Simulation summary

Formula	Space group	System	Method	Remark	Result	measured
wurtzite InSb	-	-	LDA	-	mean atomic volume 33.7 Å³ per atom	InSb (F-43m): volume 33.98 Å³/atom (diffraction)
WS2 (tungsten sulfide)	-	2D form, +1% uniaxial strain along a shortest lattice vector, other dimensions held	HSE06	-	ionisation energy 6.09 eV	-
Pt-Ag-Cu compound PtAgCu2	R-3m	-0.8% uniaxial strain along [0001]	PBE	-	lattice parameter a 2.774 Å; c-axis lattice parameter 51.97 Å; D_calc 12.37 g/cm^3; average nearest-neighbor distance 2.684 Å; minimum first-shell coordination distance d_min of Pt 2.657 Å; distance from Pt to its farthest first-shell neighbor 2.774 Å	-
ZrTiSiGe	Pmm2	+3% uniaxial strain along [100], other dimensions held	PBEsol	-	D(E) averaged from about 0.2 eV below to about 0.2 eV above EF 0.545 states/eV per atom; avg. Fermi velocity vF 3.541 10⁵ m/s; strain-induced change in total energy 9.662 meV/atom; stress along the uniaxial loading direction (positive for tension) 6.056 GPa	-
La-Fe-Sn compound LaFe3Sn2	P6/mmm	on the lattice of LaRu3Sn2	WC	-	D(E) averaged from about 0.2 eV below to about 0.2 eV above EF 1.043 states/eV per atom; spin polarization ratio near the Fermi energy -21.10 %; maximum site-projected spin moment 2.429 μ_B	-
ordered CdSe0.5Te0.5	R-3m	+1.2% uniaxial strain along [0001]	PET-OMAD-S (machine-learned potential)	-	mean atomic volume 24.7 Å³ per atom	-
AlGaSb2	P-4m2	-	TPSS	-	mean atomic volume 29.7 Å³ per atom	-
HfZr4N5	I4/m	-0.5% uniaxial strain along [001]	PET-MAD-S 1.6 (machine-learned potential)	-	strain-induced change in total energy 0.462 meV/atom; stress along the uniaxial loading direction (positive for tension) -2.432 GPa	-
SiGe	P63/mmc	-	PW91	-	mean atomic volume 18.4 Å³ per atom	-
Cs2ScInBr6	Fm-3m	-	HSE06	-	calculated energy gap 3.39 eV	-
KNO3	R3m	+3% uniaxial strain along [1-100]	LDA	doubtful: it relaxed to a cell whose proportions differ from the given one's by over 8%	mean atomic volume 13.2 Å³ per atom	unstrained KNO3 (R3m): volume 15.92 Å³/atom (diffraction)
TiSi3C4	P3m1	-4.5% uniaxial strain along [11-20], other dimensions held	GFN1-xTB (tight binding)	-	electron effective mass m* 1.41 m₀	-
ordered Sn0.0625Si0.4375Ge0.5	P-4m2	-	GFN1-xTB (tight binding)	without LO-TO splitting	highest phonon wavenumber at q = 0 (without LO–TO splitting) 348 cm-1	-
BaPbTi2O6 (barium lead titanium oxide)	P4mm	-	PBE	-	D_calc 6.591 g/cm^3; average nearest-neighbor distance 2.049 Å; lattice parameter a 3.933 Å; c-axis lattice parameter 8.733 Å; ⟨dNN⟩ (Pb site, 12-fold coordination) 2.873 Å	-
WCl6	Im-3m	-0.5% biaxial strain in the (001) plane	r²SCAN+rVV10	-	D_calc 2.801 g/cm^3; average nearest-neighbor distance 2.288 Å; minimum first-shell coordination distance d_min of W 2.288 Å; distance from W to its farthest first-shell neighbor 2.289 Å; strain component in the direction normal to (001) -0.041 %	unstrained WCl6 (rhombohedral, R-3): density 3.52 g/cm³ (298 K)
TaZrSi2 (tantalum zirconium silicide)	R-3m	-	MACE-MPA-0 (machine-learned potential)	without LO-TO splitting	highest phonon wavenumber at q = 0 (without LO–TO splitting) 347 cm-1	-
TiCo6Ge3Si3	P3m1	-	PBEsol	-	D(E) averaged from about 0.4 eV below to about 0.4 eV above EF 0.721 states/eV per atom; maximum site-projected spin moment 0.000 μ_B	-
Mn-Fe-Ni compound MnFe2Ni	P3m1	-	PBEsol	doubtful	calculated energy gap 0.00 eV	-
ordered GaP0.5Sb0.5	R-3m	on the lattice of In2PSb	PBEsol	without LO-TO splitting	highest phonon wavenumber at q = 0 (without LO–TO splitting) 131 cm-1	-
Cd2SnMgO4 (cadmium tin magnesium oxide)	P4mm	at 2.5 GPa	PBE	-	lattice parameter a 3.966 Å; c-axis lattice parameter 7.307 Å; D_calc 6.239 g/cm^3; average nearest-neighbor distance 2.137 Å; minimum first-shell coordination distance d_min of Cd 2.280 Å; distance from Cd to its farthest first-shell neighbor 2.299 Å	-
InBSF4	F-43m	on the lattice of InBSeF4	PBE	doubtful	D(E) averaged from about 0.2 eV below to about 0.2 eV above EF 0.129 states/eV per atom	-
Pd	-	-	SevenNet-l3i5 (machine-learned potential)	-	polycrystalline shear modulus in the Voigt-Reuss-Hill approximation 53.12 GPa; modulus of elasticity (Hill average) 144.0 GPa; C11 203.9 GPa; C12 147.2 GPa; C44 80.79 GPa	shear modulus 48.3 GPa, Young's modulus 117 GPa (fcc), C11 227.1 GPa (single crystal, 300 K), C12 176.1 GPa (fcc, 0 K), C44 71.6 GPa (single crystal, 298 K)
Hf2Ta3C5	R-3m	at 1.5 GPa	PBE	-	lattice parameter a 3.206 Å; c-axis lattice parameter 39.27 Å; D_calc 13.68 g/cm^3; average nearest-neighbor distance 2.257 Å; minimum first-shell coordination distance d_min of Ta 2.242 Å; distance from Ta to its farthest first-shell neighbor 2.250 Å	-
Ag2ZnSnS4	I-42m	-	PET-MAD-S 1.6 (machine-learned potential)	-	formation energy per atom -0.51 eV per atom	-
Mg-Cu compound Mg2Cu	Fddd	+2% uniaxial strain along [010]	PET-OMat-S (machine-learned potential)	-	mean atomic volume 18.2 Å³ per atom	unstrained Mg2Cu (Fddd): volume 18.22 Å³/atom (diffraction)
Pt3Au	Pm-3m	-	r²SCAN	-	bulk modulus 235 GPa	-
GaB2As3	Imm2	-	PET-OMat-S (machine-learned potential)	-	minimum optical phonon frequency ω_min at the Γ point (imaginary modes negative) 104.5 cm-1	-
FeCoB (iron cobalt boride)	Fmmm	+1.5% shear strain between [010] and [100]	PBEsol	-	D(E) averaged from about 0.2 eV below to about 0.2 eV above EF 0.829 states/eV per atom; spin polarization ratio near the Fermi energy -20.01 %; maximum site-projected spin moment 1.768 μ_B; strain-induced change in total energy 0.914 meV/atom; τ_shear 2.277 GPa	-
Na3AgH4O4	Cm	-2.25% uniaxial strain along [010], other dimensions held	HSE06@PBE	-	calculated energy gap 2.80 eV	-
Cs4F2ICl	P4/mnc	-	SevenNet-l3i5 (machine-learned potential)	-	formation energy per atom -2.15 eV per atom	-
ordered PbS0.25Se0.75	I4/mmm	-	r²SCAN	doubtful: the cells may differ in a second way, such as a distortion that only some of them made, so their differences needn't come from the stated change	mean atomic volume 28.6 Å³ per atom	-
GaB2N2As	P3m1	on the lattice of GaB2N2P	PBEsol	-	D(E) averaged from about 0.2 eV below to about 0.2 eV above EF 0.069 states/eV per atom	-